First-principles data

Within GGA-PBEsol, As-site Te in AsK3Li3P in R3m (site fraction 1/4) is found to have an a of 5.912 Å, a cell parameter along the c axis of 21.80 Å, an average of the 3 shortest interatomic distances from the doping site of 2.644 Å and a relative change in mean atomic volume of 2.449 %. Within GGA-PBEsol, Ta-site Hf in CsCl-type MoTa (site fraction 1/16) is found to have an a of 3.201 Å, an average of the 8 shortest interatomic distances from the doping site of 2.798 Å and a relative change in mean atomic volume of 0.399 %. Within GGA-PBEsol, MoN in P3m1 is found to have an a of 2.846 Å and a cell parameter along the c axis of 2.827 Å. Mg-site Zn in β-NaFeO2-type MgN2Si (site fraction 1/8) was studied in GGA-PBE, where its a equals 5.305 Å, its cell parameter along the b axis equals 6.469 Å, its cell parameter along the c axis equals 5.034 Å, its average of the 4 shortest interatomic distances from the doping site equals 2.088 Å and its relative change in mean atomic volume equals -0.316 %. Hf3N8Sn3 in R-3m was studied in GGA-PBEsol, where its a equals 6.395 Å and its cell parameter along the c axis equals 15.57 Å. Within DFT-LDA, AlB3P2As2 in R3m is found to have an a of 3.410 Å, a cell parameter along the c axis of 34.23 Å, a D_calc of 3.920 g cm⁻³, a mean nearest-neighbour distance of 2.026 Å and a shortest interatomic distance d_min of 1.939 Å. In-site Pb (site 4 of 4) in BiIn2Pd2 in P3m1 (25% Pb-doped) was studied in r²SCAN, where its a equals 4.706 Å, its cell parameter along the c axis equals 11.71 Å, its average of the 6 shortest interatomic distances from the doping site equals 2.881 Å and its relative change in mean atomic volume equals 2.698 %. Hf3O8W in Cmmm was studied in GGA-PBE, where its a equals 6.823 Å, its cell parameter along the b axis equals 6.905 Å, its cell parameter along the c axis equals 6.342 Å, its D_calc equals 9.418 g cm⁻³, its mean nearest-neighbour distance equals 2.055 Å and its shortest interatomic distance d_min equals 2.024 Å. Within GGA-PBEsol, Pt-site Ga in PtTe in R-3m (site fraction 1/14) is found to have an a of 3.972 Å, a cell parameter along the c axis of 19.77 Å, an average of the 6 shortest interatomic distances from the doping site of 2.703 Å and a relative change in mean atomic volume of 0.067 %. Within GGA-PBE, S substituting for P in InBNP in R3m (14.3% S) is found to have an a of 3.397 Å, a cell parameter along the c axis of 17.12 Å, an average of the 3 shortest interatomic distances from the doping site of 2.212 Å and a relative change in mean atomic volume of 1.051 %. Within GGA-PBE, marcasite-type FeSe2 (remark: doubtful) is found to have an a of 4.804 Å, a cell parameter along the b axis of 5.780 Å and a cell parameter along the c axis of 3.600 Å. In experiments on it, a = 4.8 Å (oP6, on the paper's own axes). HfGeTe4 in Cmc21 was studied in PBE+D3(BJ), where its a equals 3.965 Å, its cell parameter along the b axis equals 15.57 Å, its cell parameter along the c axis equals 10.88 Å, its D_calc equals 7.533 g cm⁻³, its mean nearest-neighbour distance equals 2.739 Å and its mean nearest-neighbour (NN) distance of germanium for a coordination number of 4 equals 2.720 Å. In the lab, HfGeTe4 (Cmc21) shows a = 3.979, b = 15.953, c = 10.973 Å (290 K, diffraction, on the paper's own axes) and a density of 7.35 g/cm³ (orthorhombic, 113 K, X-ray density). cubic perovskite AlO3Y was studied in GGA-PBE, where its a equals 3.717 Å, its D_calc equals 5.298 g cm⁻³, its mean nearest-neighbour distance equals 2.013 Å and its mean nearest-neighbour (NN) distance of yttrium for a coordination number of 12 equals 2.629 Å. In the lab, AlO3Y (Pnma) shows a density of 5.37 g/cm³ (298 K, Ce-activated). AlN2OTa in Cc was studied in GGA-PBE, where its a equals 9.955 Å, its cell parameter along the b axis equals 6.105 Å, its cell parameter along the c axis equals 5.454 Å, its D_calc equals 5.050 g cm⁻³, its mean nearest-neighbour distance equals 1.838 Å and its lattice parameter β (conventional cell) equals 90.99 degrees. Within GGA-PBEsol, InAl5N6 in P3m1 is found to have an a of 3.175 Å and a cell parameter along the c axis of 15.46 Å. Zn substituting for Ir in Co3Ir in P63/mmc (1 in 6) was studied in GGA-PBE, where its a equals 5.131 Å, its cell parameter along the c axis equals 4.127 Å, its average of the 12 shortest interatomic distances from the doping site equals 2.567 Å and its relative change in mean atomic volume equals -0.190 %. Within rev-vdW-DF2, Hg-site Au in C2HgTl2 in P-3m1 (25% Au-doped) is found to have an a of 3.546 Å, a cell parameter along the c axis of 8.542 Å, an average of the 6 shortest interatomic distances from the doping site of 2.198 Å and a relative change in mean atomic volume of -0.775 %. Within GGA-PBEsol, Ge2Se3Sn in Cm is found to have an a of 13.35 Å, a cell parameter along the b axis of 4.017 Å, a cell parameter along the c axis of 5.763 Å, a D_calc of 5.921 g cm⁻³, a mean nearest-neighbour distance of 2.684 Å and a lattice parameter β (conventional cell) of 114.6 degrees. Ga3Ir in P42/mnm was studied in GGA-PBEsol, where its a equals 6.509 Å and its cell parameter along the c axis equals 6.607 Å. Experimentally, it has a = 6.462, c = 6.569 Å (powder XRD). Within GGA-PBE, SiC in Cm is found to have an a of 10.97 Å, a cell parameter along the b axis of 2.806 Å, a cell parameter along the c axis of 4.543 Å, a D_calc of 3.136 g cm⁻³, a mean nearest-neighbour distance of 1.752 Å and a lattice parameter β (conventional cell) of 114.4 degrees. When SiC (hexagonal, P63mc) is measured, the density is 3.2 g/cm³ (300 K). Within GGA-PBE, Al-site Ge in AlSc2 in P63/mmc (site fraction 1/12) is found to have an a of 4.893 Å, a cell parameter along the c axis of 6.142 Å, an average of the 11 shortest interatomic distances from the doping site of 3.076 Å and a relative change in mean atomic volume of -0.599 %. Within PBE+D3(BJ), Mo3S4Se2 in Cm is found to have an a of 16.58 Å, a cell parameter along the b axis of 3.195 Å, a cell parameter along the c axis of 6.415 Å, a D_calc of 5.831 g cm⁻³, a mean nearest-neighbour distance of 2.425 Å and a lattice parameter β (conventional cell) of 105.8 degrees. CaC2 in I4/mmm was studied in r²SCAN, where its a equals 3.867 Å, its cell parameter along the c axis equals 6.393 Å, its D_calc equals 2.228 g cm⁻³, its mean nearest-neighbour distance equals 1.691 Å and its shortest interatomic distance d_min equals 1.252 Å. Experimentally, it has a = 3.89, c = 6.38 Å (I, tetragonal) and a density of 2.22 g/cm³ (tetragonal, 298 K). Within GGA-PBE, O-site F (next to 1 Cd, 2 Mg and 1 Zn) in CdMgO4Zn2 in Pm (12.5% F-doped) is found to have an a of 4.804 Å, a cell parameter along the b axis of 3.362 Å, a cell parameter along the c axis of 6.811 Å, an average of the 4 shortest interatomic distances from the doping site of 2.244 Å and a relative change in mean atomic volume of 3.299 %. C-site O (4-fold site) in Al6C3N2 in R-3m (11.1% O-doped) was studied in GGA-PBE, where its a equals 3.261 Å, its cell parameter along the c axis equals 40.31 Å, its average of the 4 shortest interatomic distances from the doping site equals 1.953 Å and its relative change in mean atomic volume equals -1.392 %. Within GGA-PBEsol, CuPt-ordered AlAs2Ga is found to have an a of 4.023 Å and a cell parameter along the c axis of 19.70 Å. Within GGA-PBE, CSi3 in P3m1 is found to have an a of 3.409 Å, a cell parameter along the c axis of 5.922 Å, a D_calc of 2.682 g cm⁻³, a mean nearest-neighbour distance of 2.036 Å and a mean nearest-neighbour (NN) distance of carbon for a coordination number of 4 of 2.013 Å. Al-site Sn (site 1 of 4) in Al4As5Ga3P2 in Cm (12.5% Sn-doped) was studied in GGA-PBEsol, where its a equals 17.34 Å, its cell parameter along the b axis equals 4.014 Å, its cell parameter along the c axis equals 9.762 Å, its average of the 4 shortest interatomic distances from the doping site equals 2.638 Å and its relative change in mean atomic volume equals 1.901 %. In substituting for Au (next to 6 Ga and 3 Mg) in MgAuGa in P-62m (11.1% In) was studied in GGA-PBEsol, where its a equals 7.442 Å, its cell parameter along the c axis equals 3.326 Å, its average of the 9 shortest interatomic distances from the doping site equals 2.835 Å and its relative change in mean atomic volume equals 1.832 %. Within PBE+D3(BJ), Se-site Br in ISbSe in Pnma (site fraction 1/8) is found to have an a of 8.615 Å, a cell parameter along the b axis of 4.132 Å, a cell parameter along the c axis of 10.46 Å, an average of the 3 shortest interatomic distances from the doping site of 2.962 Å and a relative change in mean atomic volume of 0.900 %. GeSi in P-3m1 (biaxially strained by -1.2% in the (0001) plane) was studied in GGA-PBEsol, where its a equals 3.869 Å and its cell parameter along the c axis equals 12.97 Å. Nb2AsP in Imm2 was studied in r²SCAN, where its a equals 3.377 Å, its cell parameter along the b axis equals 3.419 Å, its cell parameter along the c axis equals 11.62 Å, its D_calc equals 7.221 g cm⁻³, its mean nearest-neighbour distance equals 2.563 Å and its shortest interatomic distance d_min equals 2.537 Å.